Calculated properties

With PBE+U, we obtain for Cu2CrOF4 [Cmcm] an E_f of -2.01 eV atom⁻¹.
With DFT-r2SCAN, we obtain for HfNiSn [F-43m] (on the lattice of HfPdSn) (remark: without LO-TO splitting) a highest optical phonon frequency at Γ of 182 cm-1.
With PBEsol+D3, we obtain for Cs2PbO3 [Cmc21] (at p = 2 GPa) a CBM effective mass of 0.47 m_e.
With SevenNet-l3i5 (machine-learned potential), we obtain for Ti2CGe MAX phase (under uniaxial strain of +3% in the [0001] direction, other dimensions fixed) a strain energy of 7.112 meV atom⁻¹ and a longitudinal stress in uniaxial tension (+) or compression (−) of 5.612 GPa.
In the lab, ZnTe0.5Se0.5 (alloy, F-43m) shows a band gap of 2.12 eV. With DFT-HSE06, we obtain for ordered ZnTe0.5Se0.5 [P3m1] a calculated bandgap energy of 1.51 eV.
With DFT-PBE, we obtain for Ag3Cu3Sn2 [Pm] a volume per atom of 17.2 Å3/atom.
With PBE+D3(BJ), we obtain for hcp silver [P63/mmc] ((0001) plane strained biaxially by -1.5%) (remark: without LO-TO splitting) a highest optical phonon frequency at Γ of 184 cm-1.
Calculations on NaFeSe2O8 [C2/m] with PBE+U yield a maximum local spin moment of 4.330 μB.
With DFT-PBEsol, we obtain for beta-GaAlO3 (+5.4% [001]/[010] shear strain) a mean nearest-neighbour distance of 1.846 Å, a shortest Al–neighbor distance in the first coordination shell of 1.855 Å and a longest Al bond length in the first coordination shell of 2.062 Å.
With DFT-PBEsol, we obtain for Y2LuScO6 [R3] (R3-type order, 23% pairs of dissimilar atoms) (remark: doubtful: it includes the strain energy of another functional's geometry) a ΔE relative to the R3 ordered structure (100% unlike pairs) of 14.13 meV atom⁻¹.
Calculations on TaVN2 [P-6m2] (P-6m2-type order, 33% pairs of dissimilar atoms) with DFT-r2SCAN yield an average DOS within approximately ±0.4 eV of the Fermi level of 0.545 states/eV per atom and a total-energy difference E − E(ordered P3m1) of 20.50 meV atom⁻¹.
Calculations on ordered Ga0.5Al0.5Bi [P-4m2] with DFT (LDA) (remark: doubtful) yield a Voigt–Reuss–Hill shear modulus of 19.93 GPa, a Young's modulus E in the Hill approximation of 52.19 GPa, a second-order elastic constant C11 of 76.61 GPa, a second-order elastic constant C12 of 23.69 GPa, a second-order elastic constant C13 of 36.34 GPa and a second-order elastic constant C33 of 64.54 GPa.
With DFT-r2SCAN, we obtain for Mg2Nb2VO8 [C2/c] a total magnetic moment per atom of 0.00 Bohr magnetons per atom.
Experimentally, unstrained HgTe (F-43m) has a volume of 33.85 Å³/atom (diffraction). With DFT-PBE, we obtain for zincblende mercury telluride (ε_[110] = +1.6%, uniaxial) a volume per atom of 37.1 Å3/atom.
With DFT-PBE, we obtain for a 2D sheet of ordered CdCl0.5Br1.5 a mean nearest-neighbour distance of 2.757 Å, a thickness excluding van der Waals radii of 3.322 Å, a lattice parameter a of 4.020 Å, a lattice constant b of 13.88 Å and a mean bond length between the Cd site and its 6 nearest neighbours of 2.781 Å.
Calculations on AgAlTi2O6 [P4/mmm] with DFT-PBE yield an E_f of -1.93 eV atom⁻¹.
With PW91, we obtain for ordered NiZr0.5Ti0.5O3 [R3] a total magnetic moment per atom of 0.40 Bohr magnetons per atom.
With DFT-r2SCAN, we obtain for δ′-dititanium nitride an electronic DOS g(E_F) of 0.409 states/eV per atom.
With DFT-PBEsol, we obtain for a 2D sheet of ordered WS1.5Se0.5 (ε_biax = +3% in plane) a mean nearest-neighbour distance of 2.437 Å, a thickness excluding van der Waals radii of 3.223 Å, a shortest W–neighbor distance in the first coordination shell of 2.411 Å and a longest W bond length in the first coordination shell of 2.543 Å.
Calculations on ordered InP0.5As0.5 [P3m1] with DFT-PBE yield a volume per atom of 28.0 Å3/atom.
With RPBE, we obtain for InGa2N3 [Imm2] a calculated lowest direct band-gap energy E_dir of 0.471 eV.
Calculations on ordered Mg0.5Cd0.25Zn0.25O [Pm] with AM05 (remark: without LO-TO splitting) yield a highest optical phonon frequency at Γ of 574 cm-1.
Calculations on antiperovskite Sc3SnC with DFT-r2SCAN yield a lowest zone-center optical phonon frequency (negative if imaginary) of 144.0 cm-1.
With DFT-PBEsol, we obtain for CsBiRe2O8 [P-3m1] (-3% biaxial strain in the (0001) plane) an average DOS within approximately ±0.4 eV of the Fermi level of 0.424 states/eV per atom, a strain energy of 6.214 meV atom⁻¹ and an average in-plane normal stress (+ tensile, − compressive) of -1.477 GPa.